Simulation summary

Hg<sub>3</sub>SbI<sub>3</sub> (Pm, monoclinic) was studied in PET-OMAD-S (machine-learned potential) (remark: without LO-TO splitting), where its highest optical phonon frequency at Γ equals 177 cm⁻¹.
Within MACE-MPA-0 (machine-learned potential), CuBaSi<sub>2</sub>P<sub>3</sub> (P2<sub>1</sub>/m, monoclinic) (remark: without LO-TO splitting) is found to have a highest optical phonon frequency at Γ of 402 cm⁻¹.
Nb7Ta (I4/mmm) was studied in GFN1-xTB (tight binding) (remark: without LO-TO splitting), where its highest optical phonon frequency at Γ equals 168 cm⁻¹.
Within PET-OMat-S (machine-learned potential), Hf4W (I4/m) (remark: without LO-TO splitting) is found to have a highest optical phonon frequency at Γ of 138 cm⁻¹.
Within PBEsol, Al<sub>5</sub>P<sub>4</sub>Sb (I-4, tetragonal) (-4.5% biaxial strain parallel to (001)) (remark: without LO-TO splitting) is found to have a highest optical phonon frequency at Γ of 455 cm⁻¹.
BaHBrCl (Pm, monoclinic) was studied in HISS+SOC (remark: without LO-TO splitting), where its highest optical phonon frequency at Γ equals 4465 cm⁻¹.
CdAg<sub>2</sub>SiSe<sub>4</sub> (I-42m, tetragonal) (ε_[001] = -0.5%, uniaxial) was studied in B3LYP+SOC (remark: without LO-TO splitting), where its highest optical phonon frequency at Γ equals 392 cm⁻¹.
Within r²SCAN, Ag<sub>2</sub>AcBS<sub>4</sub> (I222, orthorhombic) (remark: without LO-TO splitting) is found to have a highest optical phonon frequency at Γ of 616 cm⁻¹.
Measurements on Bi2Se2Te (R-3m) find a highest zone-centre phonon of 159 cm⁻¹ (rhombohedral tetradymite-type, 300 K, polarised micro-Raman). Within rev-vdW-DF2, tetradymite-type Bi<sub>2</sub>Se<sub>2</sub>Te (remark: without LO-TO splitting) is found to have a highest optical phonon frequency at Γ of 163 cm⁻¹.
CrB-type YGe (-1.6% biaxial strain parallel to (001)) was studied in HSE06 (remark: without LO-TO splitting), where its highest optical phonon frequency at Γ equals 225 cm⁻¹.
CsCl<sub>2</sub> (I4/mmm, tetragonal) (ε_[100] = -1%, uniaxial) was studied in r²SCAN (remark: without LO-TO splitting), where its highest optical phonon frequency at Γ equals 340 cm⁻¹.
Within HSE06, AuSr (R-3m, rhombohedral) (remark: without LO-TO splitting) is found to have a highest optical phonon frequency at Γ of 124 cm⁻¹.
L10 PtV was studied in PBEsol (remark: without LO-TO splitting), where its highest optical phonon frequency at Γ equals 230 cm⁻¹.
Within rVV10, ZrTeHI (R3m) (remark: without LO-TO splitting) is found to have a highest optical phonon frequency at Γ of 881 cm⁻¹.
Within SevenNet-0 (machine-learned potential), Cd2HgSSe2 (P3m1) (remark: without LO-TO splitting) is found to have a highest optical phonon frequency at Γ of 239 cm⁻¹.
AlIn<sub>3</sub>P<sub>3</sub>As (Amm2, orthorhombic) (-2.4% biaxial strain parallel to (010)) was studied in PBEsol (remark: without LO-TO splitting), where its highest optical phonon frequency at Γ equals 407 cm⁻¹.